First-principles data

Within HSE06, SrNb2Cu2 (I4/mmm) is found to have a N(E) within ~0.2 eV of E_F of 0.843 states/eV per atom.
orthorhombic GaHI (#71) was studied in PBEsol, where its lowest optical phonon frequency at Γ (imaginary shown as negative) equals -79.56 cm^-1, its mean clamped-ion dielectric constant equals 6.343 and its n_avg (long-wavelength limit, mean over directions) equals 2.519.
Within LAK, cubic Rb2NaAlH6 (#225) is found to have a calculated band-gap energy of 3.01 eV.
Hf2TiNbN (P4/mmm) was studied in PBEsol, where its bulk elastic modulus equals 177 GPa.
Within PBEsol, NbTa2W3 (P4/mmm) is found to have a bulk resistivity × MFP, basal plane of 6.478 10⁻¹⁶ Ω m², a ρλ along the c-axis of 7.504 10⁻¹⁶ Ω m², a Poisson's ratio (Hill) of 0.356, a longitudinal acoustic velocity (polycrystalline average) of 4.681 km s⁻¹, a polycrystalline shear wave velocity of 2.215 km s⁻¹ and a Debye temperature from elastic constants of 291.4 K.
tetragonal ZrCuAg (#129) (keeping the ZrPdAg lattice) was studied in vdW-DF, where its N(E) within ~0.2 eV of E_F equals 0.520 states/eV per atom.
Within r²SCAN, monoclinic SrMgAsO4F (#15) (keeping the CaMgAsO4F lattice) is found to have an ε(0) of 8.5.
Within AM05, C54-TiSi2 (-2.4% (001) biaxial strain) is found to have a volume per atom of 13.1 Å^3/atom. Measurements on unstrained TiSi2 (Fddd) find a volume of 14.14 Å³/atom (diffraction).
Within DD-RSH-CAM+SOC, tetragonal Cs2KZrOH5 (#107) is found to have a calculated band-gap energy of 4.72 eV.
hexagonal FrLuS2 (#194) was studied in HSE06+BSE, where its BSE refractive index at 589 nm equals 2.446.
orthorhombic Cd4SSeTe2 (#25) was studied in PBEsol, where its ΔE_f equals -0.36 eV per atom.
Within B1WC, monoclinic PdGeS4 (#10) is found to have a calculated E_g^dir of 1.622 eV.
Within r²SCAN, tetragonal TaSb2 (#129) is found to have a ΔE_f of 0.20 eV per atom.
monoclinic BeCdZn2S4 (#8) was studied in PBEsol, where its hole effective mass m_h* harmonically averaged over directions equals 0.445 m_0, its shear modulus (VRH average) equals 32.24 GPa, its VRH-averaged elastic modulus E equals 84.72 GPa, its Poisson's ratio (Hill) equals 0.314 and its longitudinal acoustic velocity (polycrystalline average) equals 5.362 km s⁻¹.
InGaAl2N4 (P-42m) (at 10 GPa) was studied in PBEsol, where its volume per atom equals 11.2 Å^3/atom.
trigonal Pb2SnS2Te (#164) (+1.2% uniaxial strain parallel to [0001]) was studied in HSE06, where its calculated E_g^dir equals 0.588 eV, its ΔE vs. the undeformed cell equals 0.625 meV/atom and its uniaxial stress (tension positive) equals 0.617 GPa.
Nb3C2 (R3m) (on the lattice of Zr3C2) was studied in r²SCAN, where its ρλ along the c-axis equals 17.03 10⁻¹⁶ Ω m².
Cd4SbAsCl2 (I-4) was studied in optB88-vdW (remark: doubtful: it includes the strain energy of another functional's geometry), where its ΔE_f equals -0.48 eV per atom.
monoclinic Ga3Al2Bi3Sb2 (#5) (+0.8% (001) biaxial strain) was studied in SevenNet-l3i5 (machine-learned potential) (remark: without LO-TO splitting), where its highest optical phonon frequency at Γ equals 226 cm^-1.
Within HSE06+D3(BJ), V2CP2 (C2/m) is found to have a calculated band-gap energy of 0.00 eV.
rhombohedral AlGa2B2P5 (#160) (pressure: 1.5 GPa) was studied in HSE12s+SOC, where its calculated band-gap energy equals 1.35 eV.
tetragonal HfO2 (#137) (-1.2% (100) biaxial strain) was studied in rev-vdW-DF2, where its calculated E_g^dir equals 4.645 eV. Measurements on unstrained HfO2 (monoclinic, P21/c) find a smallest direct gap of 5.61 eV (powder, 300 K, diffuse reflectance).
Within MACE-MPA-0 (machine-learned potential), rhombohedral Sr2AgAs (#166) is found to have a shear modulus (VRH average) of 10.37 GPa, a VRH-averaged elastic modulus E of 27.60 GPa, a single-crystal elastic constant C11 of 47.77 GPa, a single-crystal elastic constant C12 of 16.31 GPa, a single-crystal elastic constant C13 of 21.36 GPa and a single-crystal elastic constant C33 of 33.56 GPa.
Within PBEsol, monoclinic Pt4Pd4MgCd (#12) (remark: doubtful: it relaxed to a cell whose proportions differ from the given one's by over 8%) is found to have a N(E) within ~0.4 eV of E_F of 1.013 states/eV per atom, a shear modulus (VRH average) of 67.06 GPa, a VRH-averaged elastic modulus E of 180.8 GPa, a maximum phonon frequency at Γ (simulation cell) of 306.9 cm^-1, a Poisson's ratio (Hill) of 0.348 and a longitudinal acoustic velocity (polycrystalline average) of 4.429 km s⁻¹.